Calculated properties

trigonal TiPBr in P3m1, two-dimensional crystal, 3 ML / HSE06 / calculated minimum direct band gap 0.865 eV
rhombohedral Ag3In2 in R-3m / PET-MAD-S 1.6 (machine-learned potential) / formation energy from the elements 0.02 eV atom⁻¹
orthorhombic Fe2CoNi in Pmmm / PBEsol / Hill-averaged Poisson ratio 0.322 / longitudinal sound speed in the polycrystalline material 5.721 km s⁻¹ / transverse wave speed cT in a polycrystalline solid 2.932 km s⁻¹ / elastic Debye temperature θD 442.9 K
AlB2-type MgB2 in P6/mmm, (11-20)-oriented surface, 6.1 Å slab / LDA / electronic density of states near the Fermi level (within about 0.2 eV) 0.291 states/eV per atom
tetragonal ZrAgGe in I4/mmm / MACE-MPA-0 (machine-learned potential) / average volume per atom 18.7 Å^3/atom
Sc3GaN4 in I4/mmm, (100) surface, 11.2 Å film / LDA / EA 3.47 eV
tetragonal AgCu2Cl3 in I-4m2, (100)-oriented surface, 5.7 Å slab / PET-OMAD-S (machine-learned potential) / surface energy per unit area 0.04 J/m2
rhombohedral YTaC2 in R-3m, B_C defect, substituted fraction x = 1/14 / PBE / cell length a 3.312 Å / unit-cell parameter c 16.80 Å / average of the 6 shortest interatomic distances from the doping site 2.423 Å / relative change in mean atomic volume 0.784 %
monoclinic In6Al in C2/m, (110)-oriented surface, 9.6 Å slab / PBE / surface energy per unit area 0.32 J/m2
orthorhombic PbFe2S3 in Cmcm / PBE / formation energy from the elements -0.34 eV atom⁻¹
monoclinic ZrO2 in P21/c, Nb_Zr defect, substituted fraction x = 1/8 / PBE / net μ_spin per cell 1 μB / maximum local spin moment 0.393 μB
Cs2SnI6 double perovskite, (111)-oriented surface, 20.0 Å slab / PBEsol / E_vac − E_VBM 5.59 eV [expt.: Cs2SnI6 (Fm-3m): ionisation energy = 5.94 eV (powder, 300 K, UPS)]
rhombohedral Ga4C3 in R-3m / PET-OMAD-S (machine-learned potential) / formation energy from the elements 0.51 eV atom⁻¹
delta-WN / LDA / electronic density of states near the Fermi level (within about 0.4 eV) 0.502 states/eV per atom
rhombohedral MoIr in R-3m / r²SCAN+SOC / electronic density of states near the Fermi level (within about 0.4 eV) 0.772 states/eV per atom
L10 TiAl, (110)-oriented surface, 10.0 Å slab / PBE / mean NN distance 2.795 Å / slab thickness between the outermost nuclei 7.941 Å / shortest interatomic contact 2.783 Å
monoclinic PdTaNbS6 in Cm, two-dimensional crystal, 1 monolayer / PBE+D3(BJ) / cleavage energy Ecl 0.52 J/m2
HfSn2S4Se2 in P3m1, neutral Se-on-Sn antisite (next to 3 S and 3 Se), 36-atom cell, from the pure elements / PET-OMat-S (machine-learned potential) (remark: doubtful: it includes the strain energy of another functional's geometry) / energy of formation 1.66 eV
GaSbSe2Te in R3m, sheet, 3 layers / LDA (remark: doubtful) / workfunction 5.48 eV
Pt3Pd2Ni3Si4 in Pm, As substituting for Si (next to 2 Ni, 1 Pd and 4 Pt), 1 in 8 / r²SCAN / energy of substitution 1.25 eV
hexagonal Y2Sc2Si3 in P-6m2 / PBEsol / cell length a 4.714 Å / unit-cell parameter c 8.941 Å / ρ 3.397 g/cm³ / mean NN distance 2.622 Å / shortest interatomic contact 2.494 Å
Zr2N in P42/mnm, (001) surface, 6.5 Å film / r²SCAN (remark: doubtful: it includes the strain energy of another functional's geometry) / surface energy per unit area 2.34 J/m2
trigonal CoCuAl3 in P3m1, (11-20)-oriented surface, 6.1 Å slab / optB86b-vdW / calculated energy band gap 0.00 eV
cubic Mn3Ge in Pm-3m, (111)-oriented surface, 8.3 Å slab / PBEsol / mean NN distance 2.482 Å / slab thickness between the outermost nuclei 6.566 Å / shortest interatomic contact 2.464 Å